First-principles data

| compound | space group | system | method | remark | result | measured |
|---|---|---|---|---|---|---|
| TiSi3O8 | Immm | - | PBEsol | - | V/N 8.5 Å3/atom | - |
| HfSiC2 | P3m1 | - | PBE | - | ΔE_f -0.09 eV per atom | - |
| (11-20) trigonal Ga3P2As surface | No. 156 | 3.9 Å film | LDA | - | surface formation energy 0.74 J/m2 | - |
| (010) orthorhombic CoNiCu surface | No. 44 | 3.5 Å film | PBEsol | - | net spin moment 0.79 μB/atom | - |
| TaW6 | I4/mmm | - | AM05 | - | calculated energy band gap 0.00 eV | - |
| monoclinic Ge2ScBiSeTe4 | No. 8 | - | PET-OMat-S (machine-learned potential) | - | ΔE_f -0.42 eV per atom | - |
| rhombohedral magnesium silicon nitride (MgSiN2) | No. 160 | - | PBE | - | calculated energy band gap 1.47 eV | MgSiN2 (wurtzite-type superstructure, orthorhombic, Pna21): band gap 5.6 eV (powder, X-ray absorption and emission spectroscopy) |
| tetragonal tin tetrafluoride (SnF4) | No. 139 | nanosheet, 2 layers | HSE06@PBE | - | calculated energy band gap 6.16 eV | - |
| (10-10) wurtzite cadmium telluride surface | No. 186 | 4.0 Å film | HSE06@PBE | - | ionisation energy 5.73 eV | CdTe (F-43m): ionisation energy 5.7 eV |
| cubic Mn2CoAl | No. 216 | - | PBE | doubtful: the moment doesn't fit the electron count, so bands are partly filled on this k-mesh | largest atomic spin magnetic moment 3.142 Bohr magnetons | - |
| tetragonal SrSe2 | No. 140 | - | LDA | - | calculated max. energy gap near E_F 0.375 eV; calculated gap between the highest occupied and lowest unoccupied levels 0.375 eV | - |
| monoclinic InAlAsBi | No. 6 | neutral Bi on the In site (site 1 of 2), 32-atom cell | r2SCAN | - | calculated max. energy gap near E_F 0.274 eV; calculated gap between the highest occupied and lowest unoccupied levels 0.274 eV | - |
| rhombohedral tantalum(IV) sulfide (TaS2) | No. 166 | - | PBE | doubtful: it includes the strain energy of another functional's geometry | ΔE_f -1.09 eV per atom | TaS2 (P63/mmc): formation enthalpy -354 kJ/mol (powder, Kubaschewski's thermochemical tables) |
| tetradymite Bi2Te2S | - | nanosheet, 2 layers | r²SCAN+D3(BJ) | - | ionisation energy 5.41 eV | - |
| hexagonal MoVS2Se2 | No. 187 | neutral S on the Mo site, 24-atom cell | r2SCAN | - | density of states within about 0.4 eV of the Fermi energy 0.231 states/eV per atom; spin polarization near the Fermi level -6.22 %; net spin magnetic moment per cell 3.986 Bohr magnetons; largest atomic spin magnetic moment 1.083 Bohr magnetons | - |
| Sb4Se3Te3 | Pm | sheet, 1 layer | PBE+D3(BJ) | - | cleaving energy 0.55 J/m2 | - |
| (111) germanium-I surface | - | 16.4 Å film, hydrogen-capped | PBE | - | ionisation energy 3.88 eV | - |
| monoclinic InGa2Al3P6 | No. 8 | - | GFN1-xTB (tight binding) | - | V/N 22.4 Å3/atom | - |
| spinel Sn3N4 | Fd-3m | neutral Sn vacancy (6-fold site), 28-atom cell | r2SCAN | - | calculated gap between the highest occupied and lowest unoccupied levels 0.000 eV | - |
| khatyrkite (Al2Cu) | - | substitutional Pd on the Cu site, 1 in 8 | AM05 | - | density of states within about 0.4 eV of the Fermi energy 0.355 states/eV per atom | - |
| (010) monoclinic ordered AlP0.25As0.75 surface | No. 8 | 4.0 Å film | r2SCAN | - | ionisation energy 6.01 eV | - |
| orthorhombic CoNiGe2 | No. 26 | substitutional Fe on the Co site, under +2% of biaxial strain in the (100) plane (on the ordered crystal's own axes), 12.5% Fe | PBE | - | lattice constant a 3.315 Å; unit cell dimension b 6.062 Å; lattice parameter c 5.405 Å; mean dopant–neighbour distance over the 10 closest atoms 2.585 Å; atomic volume change ΔΩ/Ω_0 -0.038 % | - |
| trigonal ordered Sn0.5Ge0.5S2 | No. 164 | - | HSE06 | - | calculated max. energy gap near E_F 1.400 eV; calculated gap between the highest occupied and lowest unoccupied levels 1.400 eV | - |
| monoclinic ordered WS1.5Se0.5 | No. 6 | nanosheet, 3 layers | PET-MAD-S 1.6+D3(BJ) (machine-learned potential) | - | cleaving energy 0.54 J/m2 | - |